Relaxed structures from a DFT study of interstitial Cr in PbZrO3 (Pbam)

They can include metastable forms and reference structures, such as a clean host or a free molecule. Learned potentials proposed many of the starting structures, and made any amorphous part.

A periodic cell (CrO48Pb16Zr16, charge -4, net moment 4 μB), relaxed in DD-RSH-CAM:
81
Lattice="-5.9157 0 8.2202 5.9157 0 8.2202 0 11.8259 0" pbc="T T T"
O -0.09 5.775 1.943
Zr -1.337 1.581 2.109
Zr 1.313 4.333 2.135
Zr -1.427 7.438 2.068
Zr 1.421 10.336 2.068
O 0.037 8.812 2.154
O -0.056 11.718 2.356
O -0.068 2.951 2.965
Pb 1.888 7.545 3.869
O -1.761 1.231 4.104
O 1.791 10.205 4.079
O 1.764 4.247 4.206
O -1.669 7.373 4.158
Pb -1.43 10.71 4.167
Pb 1.389 1.742 4.327
Pb -1.816 4.7 4.314
O 0.039 0.016 5.788
O -3.134 5.912 5.903
O 0.163 2.795 6.046
O -0.063 8.99 6.023
Zr -1.472 1.548 6.127
O -2.745 3.143 6.095
O -0.144 5.812 6.148
O 2.903 5.934 6.109
Zr 1.508 10.396 6.064
Zr 1.442 4.585 6.203
O -2.908 11.768 6.25
Zr -1.401 7.442 6.295
O -3.091 8.662 6.275
O 2.884 8.767 6.261
O 3.034 11.736 6.377
O 3.036 2.895 6.458
Cr -3.008 0.071 8.217
O 4.593 1.157 8.218
O -1.553 1.453 8.219
Pb 1.748 1.899 8.213
Pb -5.067 2.244 8.213
O 1.364 4.224 8.217
Pb -1.786 4.4 8.22
Pb 4.457 4.532 8.207
O -4.064 4.616 8.217
O -1.983 6.695 8.214
Pb -4.228 7.109 8.202
O 4.319 7.402 8.22
Pb 1.894 7.742 8.223
Pb -0.959 9.822 8.214
O 1.448 10.093 8.22
O -4.43 10.497 8.22
Pb 4.184 10.739 8.218
O 3.028 2.888 9.985
Zr -1.401 7.443 10.137
O 3.04 11.73 10.065
Zr 1.444 4.585 10.23
O -3.089 8.663 10.168
O 2.883 8.761 10.181
O -2.905 11.764 10.185
Zr -1.473 1.548 10.31
O -2.752 3.136 10.345
O -0.141 5.816 10.285
O 2.904 5.932 10.328
O 0.16 2.796 10.39
O -0.056 8.984 10.419
Zr 1.508 10.394 10.373
O -3.125 5.908 10.53
O 0.04 0.012 10.649
Pb 1.392 1.75 12.104
Pb -1.813 4.699 12.123
O 1.764 4.242 12.229
O -1.764 1.227 12.333
O -1.666 7.371 12.28
Pb -1.431 10.707 12.261
O 1.795 10.201 12.361
Pb 1.888 7.557 12.554
O -0.073 2.954 13.469
O -0.061 11.713 14.083
Zr -1.336 1.579 14.324
Zr 1.313 4.332 14.299
O 0.038 8.81 14.287
Zr -1.433 7.442 14.368
Zr 1.421 10.338 14.371
O -0.097 5.77 14.504
